{"compound": "TiN (titanium mononitride)", "method": "r2SCAN+rVV10", "remark": "without LO-TO splitting", "ω_max(Γ) [cm⁻¹]": 531}
{"compound": "diopside (CaMgSi2O6)", "space_group": "C2/c", "system": "on the r2SCAN+D4 structure", "measured": "refractive index 1.695 (powder, white light), size of the birefringence 0.029 (diopside, single crystal, natural gem material)", "method": "r²SCAN", "remark": "of the electrons alone, at long wavelengths", "RI": 1.69, "optical birefringence": 0.0372}